Crystal & Space group & Case & Functional & Volume [Å³ per atom] & expt. \\
\hline
TiSi$_3$C$_4$ & P$\bar{4}$m2 & under biaxial strain of +1% in the (001) plane & PET-OMat-S (machine-learned potential) & 11.3 & - \\
NaAu$_2$ & P6/mmm & - & PBE+D3 & 18.6 & NaAu2 (Fd-3m): volume = 20.16 Å³/atom (diffraction) \\
GaAl$_2$As$_3$ & I$\bar{4}$m2 & - & PBEsol & 22.9 & - \\
hexagonal diamond Si & P63/mmc & -3% biaxial strain in the (10-10) plane & GFN1-xTB (tight binding) & 21.2 & unstrained Si (Fd-3m): volume = 20.02 Å³/atom (diffraction) \\
ordered CsI$_{0.25}$Br$_{0.75}$ & Im$\bar{3}$m & - & PBE & 41.9 & - \\
K2Te & Fm-3m & - & PBEsol & 43.8 & volume = 45.15 Å³/atom (diffraction) \\
Sc2AlN3 & P-3m1 & - & PBE & 10.5 & - \\
zinc-blende BeS & F-43m & at 6 GPa & revPBE & 13.9 & - \\
WRuRhAl & P4mm & - & PBEsol & 13.8 & - \\
Ti$_2$CIn MAX phase & - & - & LDA & 14.3 & - \\
KTaO3 & Pm-3m & at 10 GPa & PET-OMat-S (machine-learned potential) & 12.4 & KTaO3 (Pm-3m) at ambient pressure: volume = 12.69 Å³/atom (298 K, diffraction) \\
AuAg2In & P-3m1 & - & AM05 & 18.4 & - \\
antifluorite Mg$_2$Si & - & uniaxially strained by +1% along [111] & PET-OMAD-S (machine-learned potential) & 21.2 & unstrained Mg2Si (Fm-3m): volume = 21.22 Å³/atom (diffraction) \\
ordered Hf$_{0.5}$Ti$_{0.5}$C & I4$_1$/amd & - & PBEsol & 11.1 & - \\
wurtzite CdS & P6$_3$mc & P = 4 GPa & PBE & 24.9 & CdS (P63mc) at ambient pressure: volume = 25.12 Å³/atom (diffraction) \\
cubic BaF2 & Fm-3m & at 6 GPa & r2SCAN & 18.3 & BaF2 (Fm-3m) at ambient pressure: volume = 19.86 Å³/atom (diffraction) \\